Calculated properties

tetragonal cesium barium bromide CsBa2Br5 (I4/mcm); DFT (PBE); effective mass of electrons 0.82 mₑ
hexagonal La2BeSb2S (P-6m2); r²SCAN+rVV10; harmonic average of the effective mass of holes over crystal directions 0.502 mₑ
tetragonal ZrHfCN (P4/mmm); BLYP; lowest optical-branch frequency at the BZ center (negative for an imaginary mode) 171.6 cm⁻¹
hexagonal tin antimonide Sn3Sb4 (P6_3/m); PET-MAD-S 1.6 (machine-learned potential); volume per atom 39.4 Å3/atom
trigonal magnesium zinc telluride MgZnTe2 (P3m1), (11-20) in-plane biaxial strain of +3%; revPBE; E_strained − E_unstrained 12.03 meV/atom; mean in-plane normal stress in the tension-positive convention 1.903 GPa
monoclinic gallium aluminum phosphide GaAlP2 (P2/m); SCAN; volume per atom 20.8 Å3/atom
cubic intermetallic Ru2FePb (Fm-3m); DFT (PBEsol); volume per atom 15.2 Å3/atom
monoclinic Y2Tl2S3O (Pm), (001) in-plane biaxial strain of +1%; DFT (PBEsol); lattice parameter a 6.696 Å; lattice parameter b 3.842 Å; c lattice constant 7.776 Å; crystal density 6.069 g/cc; nearest-neighbor distance averaged over all atoms 2.604 Å; smallest first-neighbour distance of yttrium 2.177 Å
tetragonal mercury fluoride HgF (I4/mmm); DFT-LDA; volume per atom 17.1 Å3/atom [experiment: volume = 18.25 Å³/atom (diffraction)]
B20-type MnGe; r²SCAN+rVV10; magnetization M 1.21 μ_B/atom [experiment: saturation moment per atom = 1 μB (cubic B20 (FeSi type), ceramic, high-field magnetisation)]
orthorhombic Si2GeO6 (C222); PBE+D3(BJ) (remark: doubtful); harmonic average of the effective mass of holes over crystal directions 2.644 mₑ
orthorhombic Al2Zn3Ge3N8 (Cmm2), P = 7.5 GPa; DFT (PBEsol); volume per atom 10.9 Å3/atom
tetragonal yttrium scandium nitride YSc4N5 (I4/m), (110) in-plane biaxial strain of +1%; DFT (PBEsol); lowest optical-branch frequency at the BZ center (negative for an imaginary mode) 182.8 cm⁻¹
hexagonal zirconium tin selenide Zr5Sn3Se (P6_3/mcm), (0001) in-plane biaxial strain of -1.6%; DFT (PBEsol); calculated energy band gap 0.00 eV
rhombohedral magnesium zinc tin oxide MgZnSn2O6 (R3), (0001) in-plane biaxial strain of -2.4%; DFT (PBEsol); volume per atom 11.1 Å3/atom
B2 GaNi (Pm-3m), (110) in-plane biaxial strain of -1%; DFT (PBEsol) (remark: without LO-TO splitting); highest-frequency Γ mode without LO–TO splitting 233 cm⁻¹